1. trigonal Ga₆PN₅ (space group P31m): DFT-LDA calculated band gap 1.32 eV
2. orthorhombic InSb (space group Pmmn), -3% uniaxial strain along [010]: GGA-PBE density of states within about 0.2 eV of the Fermi level 0.409 states/eV per atom, uniaxial stress, positive in tension -0.143 GPa
3. orthorhombic W₂S₃Te (space group Pmc2₁), -1.2% uniaxial strain along [100]: PBE+D3(BJ) (remark: without LO-TO splitting) highest zone-center phonon 414 cm⁻¹
4. TaWMoN3 (space group R3), +4.5% biaxial strain in the (0001) plane: GGA-PBEsol volume 10.9 Å³ per atom
5. Co2C (space group Pnnm), +1.2% biaxial strain in the (001) plane: GGA-PBE longest distance from C to its first shell of neighbours 1.918 Å, strain normal to the (001) plane -1.034 %
6. tetragonal BaPbZr₂O₆ (space group P4/mmm), +1% biaxial strain in the (001) plane: GW (G₀W₀@PBE) calculated smallest direct gap 4.101 eV
7. rhombohedral CaMgGe₂Si₂ (space group R3m), -3% uniaxial strain along [1-100]: PET-MAD-S 1.6 (machine-learned potential) volume 21.0 Å³ per atom
8. cubic CdSe (space group F4̄3m), at 6 GPa: HSE06 hybrid DFT calculated smallest direct gap 1.466 eV; vs experiment: CdSe (zincblende, F-43m) at ambient pressure: band gap 1.7 eV (300 K)
9. rhombohedral MnSnO₃ (space group R3c): rigid-ion Morse (force field) (remark: not the ground state) volume 11.8 Å³ per atom; vs experiment: MnSnO3 (R-3): volume 12.02 Å³/atom (diffraction)
10. CuPt-ordered GaAlAs2 (space group R3m), -4.5% uniaxial strain along [0001]: GFN1-xTB (tight binding) energy relative to the unstrained cell 13.89 meV/atom, uniaxial stress, positive in tension -4.283 GPa
11. GeS (space group P63/mmc): MACE-MPA-0 (machine-learned potential) (remark: doubtful: it includes the strain energy of another functional's geometry) formation energy -0.15 eV per atom; vs experiment: GeS (orthorhombic, Pnma): formation enthalpy -69 kJ/mol
12. tetragonal YAg₂P₂ (space group I4/mmm): r2SCAN meta-GGA density of states within about 0.2 eV of the Fermi level 0.379 states/eV per atom
13. orthorhombic AgCu₂Al (space group Imm2): PET-MAD-S 1.6 (machine-learned potential) volume 13.6 Å³ per atom
14. chalcopyrite CuGaSe₂ (space group I4̄2d), +0.8% biaxial strain in the (001) plane: SevenNet-0 (machine-learned potential) volume 22.7 Å³ per atom; vs experiment: unstrained CuGaSe2 (I-42d): volume 21.76 Å³/atom (293 K, diffraction)
15. Ag3VO4 (space group C2/c), -2.25% biaxial strain in the (001) plane: GGA-PBEsol volume 13.7 Å³ per atom; vs experiment: unstrained Ag3VO4 (C2/c): volume 14.58 Å³/atom (100 K, diffraction)
16. cubic K₂Te (space group Fm3̄m), +6.75% shear strain between [001] and [110]: PET-MAD-S 1.6+D3(BJ) (machine-learned potential) energy relative to the unstrained cell 3.982 meV/atom, shear stress 0.443 GPa